Simulation summary

NdPa2O6 (01-13) surface in P-3m1 by r2SCAN+rVV10 => γ_surf 1.45 J/m2
TmCu2Ge2 in I4/mmm by r2SCAN+rVV10 => average volume per atom 16.1 Å³/atom; vs experiment: volume 16.46 Å³/atom (diffraction)
Cu2ZnSiTe3S in Cm by r2SCAN+rVV10 => crystal density 5.52 g/cc, ΔE vs. competing phases 45 meV/atom, cohesive energy 3.44 eV atom⁻¹
Sc4Sb3Te in Pm-3m by r2SCAN+rVV10, Reuss's bound at 300 K => r2SCAN Reuss-averaged bulk modulus at 300 K 69.7 GPa
ZnAlON in Pmc2_1 by DD-RSH-CAM with spin-orbit coupling => calculated electronic band gap 4.46 eV
IrSb2 in P2_1/c by r2SCAN+rVV10 => magnetization M 0.00 μ_B/atom
Pr4CoNi in Pmc2_1 by DFT-r2SCAN (remark: 4f moments left out) => highest magnetic moment on any atom 1.18 μ_B, magnetic polarization J 0.00 T, spin polarization ratio at the Fermi energy (absolute value) 0.00 %, E(lowest non-FM order) − E(FM) -33 meV per magnetic atom
ordered Ta0.5Nb0.5O2 in I4_1/a by DFT-r2SCAN => rigidity modulus 96 GPa, Young's modulus of elasticity 255 GPa
Mn5PdS8 in F-43m by r2SCANh => ΔEf -0.84 eV atom⁻¹
bismuth tungstate in Aea2 by Meep, on r2SCAN with the gap of HSE06 => metalens zone efficiency at 532 nm 51.2 %
Pd4Se in P-42_1c by r2SCAN+rVV10 => K0 160 GPa
wurtz-stannite Cu2HgSiSe4 by Boltzmann equation in r2SCAN => proportion of κL due to wave-like phonon tunnelling at 300 K (Boltzmann equation, r2SCAN) 9.42 %, maximum-to-minimum directional phonon thermal conductivity ratio at 300 K from the r²SCAN functional 1.37, lattice thermal conductivity along the least conductive direction at 300 K (r2SCAN) 1.04 W m-1 K-1, mean phonon Γ/ω (r2SCAN, 300 K) 4.2 %, average lattice thermal conductivity at 300 K from the Boltzmann transport equation with r2SCAN 1.22 W m-1 K-1